First-principles data

Formula, Symmetry, Case, Theory, Result, experiment
MgCu2SiS4, Pmn21, "Ir substituting for Mg, 1 in 4", DD-r2SCANH, calculated width of the largest electronic gap close to EF 1.399 eV; calculated energy gap between occupied and unoccupied states 1.399 eV; total spin magnetic moment of the cell 1 μ_B; maximum site-projected spin moment 0.581 μ_B, "undoped MgCu2SiS4 (Pmn21): band gap = 3.2 eV (powder, UV/Vis/NIR diffuse reflectance)"
Mg2ScBiO6 (magnesium scandium bismuth oxide), R3, "tin-for-bismuth substitution (SnBi), 1 in 4", PBEsol, ΔE_sub -0.57 eV, -
Sc-Rh-Au compound Sc5RhAu4, P4/mmm, "(1 1 0)-oriented surface, 9.4 Å film", r2SCAN+SOC, electron work function 3.68 eV, -
CsCl-type RuTi, -, "copper-for-ruthenium substitution (CuRu), 1 in 16", r2SCAN+SOC, mean density of states in a window of roughly ±0.4 eV centred on EF 0.341 states/eV per atom, -